cubic PaS [No. 225] was studied in DFT (r2SCAN), where its site magnetic moment (max.) equals 0.49 μ_B, its magnetization equals 0.20 T, its absolute DOS spin polarization at EF equals 62 % and its E(lowest non-FM order) − E(FM) equals 11 meV per magnetic atom.

Within DFT (r2SCAN), GdLuO2(O2) [Cm] is found to have a site magnetic moment (max.) of 6.84 μ_B, a magnetization of 0.00 T and an E(lowest non-FM order) − E(FM) of -1 meV per magnetic atom.

Within DFT (r2SCAN), Ni2GaO4 [Fd-3m] is found to have a site magnetic moment (max.) of 1.33 μ_B, a magnetization of 0.51 T, an absolute DOS spin polarization at EF of 100 % and an E(lowest non-FM order) − E(FM) of 8 meV per magnetic atom.

cubic Co₄MgY [No. 216] was studied in DFT (r2SCAN), where its site magnetic moment (max.) equals 1.72 μ_B, its magnetization equals 0.75 T, its absolute DOS spin polarization at EF equals 65 % and its E(lowest non-FM order) − E(FM) equals 64 meV per magnetic atom. Experiment gives Co4MgY (F-43m) an ordered moment of 1 μB (for Co, spontaneous magnetization per Co atom).

Within r2SCAN+U, MgNiO2 [P4/nmm] is found to have a site magnetic moment (max.) of 1.66 μ_B, a magnetization of 0.00 T and an E(lowest non-FM order) − E(FM) of -77 meV per magnetic atom.

rhombohedral VZrO₃ [No. 161] was studied in r2SCAN+U, where its site magnetic moment (max.) equals 2.12 μ_B, its magnetization equals 0.00 T and its E(lowest non-FM order) − E(FM) equals -51 meV per magnetic atom.

Within r2SCAN+U, Cs5NiO4 [P21/c] (remark: the magnetic order is undecided) is found to have a site magnetic moment (max.) of 1.85 μ_B, a magnetization of 0.07 T and an E(lowest non-FM order) − E(FM) of -0.2 meV per magnetic atom.

Be2CoTe3 [Imm2] was studied in r2SCAN+rVV10, where its site magnetic moment (max.) equals 2.24 μ_B, its magnetization equals 0.00 T and its E(lowest non-FM order) − E(FM) equals -100 meV per magnetic atom.

tetragonal VCsO₂ [No. 122] was studied in r2SCAN+U, where its site magnetic moment (max.) equals 1.37 μ_B, its magnetization equals 0.00 T and its E(lowest non-FM order) − E(FM) equals -2 meV per magnetic atom.

Within DFT (r2SCAN), orthorhombic ScGd₃O₆ [No. 36] (remark: the magnetic order is undecided) is found to have a site magnetic moment (max.) of 6.86 μ_B, a magnetization of 0.00 T and an E(lowest non-FM order) − E(FM) of -4 meV per magnetic atom.

Within DFT (r2SCAN), LiTiAu6 [Fm-3m] is found to have a site magnetic moment (max.) of 1.35 μ_B, a magnetization of 0.18 T, an absolute DOS spin polarization at EF of 34 % and an E(lowest non-FM order) − E(FM) of 62.2 meV per magnetic atom.

Within DFT (r2SCAN), trigonal Mg₂MnC₃N₆ [No. 164] is found to have a site magnetic moment (max.) of 4.18 μ_B, a magnetization of 0.00 T and an E(lowest non-FM order) − E(FM) of -26 meV per magnetic atom.

VWO4 [P-421m] was studied in r2SCAN+U, where its site magnetic moment (max.) equals 1.56 μ_B, its magnetization equals 0.00 T and its E(lowest non-FM order) − E(FM) equals -1 meV per magnetic atom.

Within DFT (r2SCAN), tetragonal MoV₂Se [No. 129] (remark: the magnetic order is undecided) is found to have a site magnetic moment (max.) of 0.59 μ_B, a magnetization of 0.08 T, an absolute DOS spin polarization at EF of 50 % and an E(lowest non-FM order) − E(FM) of 1 meV per magnetic atom.

Within r2SCAN+rVV10, cubic InTi₃N [No. 221] is found to have a site magnetic moment (max.) of 0.37 μ_B, a magnetization of 0.00 T, an absolute DOS spin polarization at EF of 0.00 % and an E(lowest non-FM order) − E(FM) of -14 meV per magnetic atom.

triclinic V₂CrMg₃F₁₂ [No. 2] was studied in DFT (r2SCAN), where its site magnetic moment (max.) equals 3.08 μ_B, its magnetization equals 0.00 T and its E(lowest non-FM order) − E(FM) equals -27 meV per magnetic atom.